Simulation summary

B1 NY, uniaxial ε_[001] = +3%, ε⊥ = 0
functional: PET-OMAD-S (machine-learned potential)
lowest zone-centre optic mode frequency (negative when imaginary): 117.9 cm⁻¹

trigonal AsIn₆P₂Sb₃ in P3m1, #156
functional: PBEsol
E_f: -0.1 eV/atom

tetragonal Br₅InRb₂ in P4/mmm, #123
functional: HSE06
maximum zone-centre vibrational frequency of the computational cell: 195.9 cm⁻¹

cubic AgPd₄Sr in F4̄3m, #216
functional: PBEsol
B0: 120 GPa

NiAuPb2 in P-3m1
functional: r2SCAN+rVV10
density of states N(E) averaged over approximately EF ± 0.2 eV: 0.556 states/eV per atom
avg. Fermi velocity vF: 6.935 10⁵ m/s

tetragonal TiV₂ in I4/mmm, #139
functional: N12
basal-plane resistivity scaling figure of merit (ρ0λ): 4.314 10⁻¹⁶ Ω m²
ρλ along the c-axis: 7.537 10⁻¹⁶ Ω m²

hexagonal Ba₂Ir in P6₃mc, #186
functional: BEEF-vdW
average volume per atom: 45 Å3/atom

cubic InLi₃ in Fm3̄m, #225, 3 GPa
functional: r²SCAN
average volume per atom: 17 Å3/atom

trigonal Cl₃CsK₂ in P3̄m1, #164
functional: MGGAC
calculated minimum direct band gap: 6.325 eV

orthorhombic Au₃Si in Cmmm, #65
functional: LDA
average volume per atom: 16 Å3/atom

tetragonal CaPRu₂Si in I4mm, #107, in the SrRu₂SiP lattice
functional: HSE06
calculated band gap: 0.0 eV

tetragonal AuPd₂Sn in I4̄m2, #119
functional: LDA
density of states N(E) averaged over approximately EF ± 0.2 eV: 0.393 states/eV per atom
avg. Fermi velocity vF: 7.510 10⁵ m/s

rhombohedral CdS₆Zn₅ in R3m, #160
functional: r2SCAN+rVV10
average volume per atom: 20 Å3/atom

LaZnPO in R-3m, -1.5% uniaxial strain along [11-20]
functional: HSE03
lowest zone-centre optic mode frequency (negative when imaginary): 77.87 cm⁻¹

monoclinic Br₅Ca₄P in C2/m, #12
functional: LDA
average volume per atom: 28 Å3/atom

cubic Mn₃Rh in Pm3̄m, #221, +2.25% (001) biaxial strain, out-of-plane dimension fixed
functional: MACE-MPA-0 (machine-learned potential)
remark: without LO-TO splitting
highest optical phonon frequency at Γ: 177 cm⁻¹

Cs2PtCl6 in Fm-3m
functional: PET-MAD-S 1.6 (machine-learned potential)
average volume per atom: 31 Å3/atom
measured: volume = 29.35 Å³/atom (diffraction)

orthorhombic GeS₆Si₂ in Fdd2, #43
functional: GAM
electron effective mass: 1.01 mₑ

monoclinic S₂SeTe₂Zn₅ in Cm, #8, biaxial ε∥ = +1%, (001) plane
functional: SevenNet-0 (machine-learned potential)
average volume per atom: 25 Å3/atom

ScZrRuCo in F-43m, on the lattice of ScZrRuIr
functional: HSE06
remark: doubtful: the cells may be in different spin or electronic states, so their differences needn't come from the stated change
density of states N(E) averaged over approximately EF ± 0.2 eV: 0.397 states/eV per atom

FrBiBr6 in R-3
functional: PBEsol
E_f: -0.8 eV/atom

Li2InAlSe3S in Cm
functional: PBEsol+D3(BJ)
remark: doubtful: it includes the strain energy of another functional's geometry
excess enthalpy over a mechanical mixture of I4̄2m Li₂InAlSe₄ and I4̄2m Li₂InAlS₄: 1.470 meV/atom

cubic AuNb₆Pt in Pm3̄, #200
functional: MS1
E_f: -0.4 eV/atom

monoclinic MoSTe in Cm, #8, uniaxially strained by +3% along [010]
functional: PET-OMat-S+D3(BJ) (machine-learned potential)
average volume per atom: 21 Å3/atom

stannite Cu₂GeHgS₄ in I4̄2m, #121, uniaxially strained by -2.25% along [110]
functional: LDA
lowest zone-centre optic mode frequency (negative when imaginary): 45.60 cm⁻¹

YAuOSe in Cmme
functional: rMS-RPBEl
remark: doubtful: it includes the strain energy of another functional's geometry
E_f: -1.9 eV/atom

rhombohedral CuNi₃ in R3̄m, #166
functional: r²SCAN
a-axis lattice constant: 2.472 Å
lattice parameter c: 24.30 Å
density ρ: 9.278 g/cm³
avg. NN distance rNN: 2.453 Å
Cu–neighbour distance averaged over the 12 closest atoms: 2.491 Å

cubic AsMgPd₂ in Fm3̄m, #225
functional: WC
density of states N(E) averaged over approximately EF ± 0.2 eV: 0.388 states/eV per atom
avg. Fermi velocity vF: 5.719 10⁵ m/s
G_VRH: 29.13 GPa
Young's modulus E in the Hill approximation: 80.88 GPa
elastic stiffness coefficient c11: 138.2 GPa
elastic stiffness coefficient c12: 111.7 GPa

spinel GeNi₂O₄
functional: SevenNet-l3i5 (machine-learned potential)
remark: without LO-TO splitting
highest optical phonon frequency at Γ: 705 cm⁻¹

tetragonal Ge₂Mo₂NbZr in P4mm, #99
functional: TM
density of states N(E) averaged over approximately EF ± 0.2 eV: 0.653 states/eV per atom

tetragonal As₃GaP₂Sb₄ in I4̄m2, #119
functional: PBEsol
density of states N(E) averaged over approximately EF ± 0.2 eV: 0.340 states/eV per atom

c-BP, uniaxially strained by -2% along [110]
functional: r²SCAN
energy difference ΔE with respect to the unstrained lattice: 6.219 meV/atom
σ_uniaxial (tensile > 0): -8.532 GPa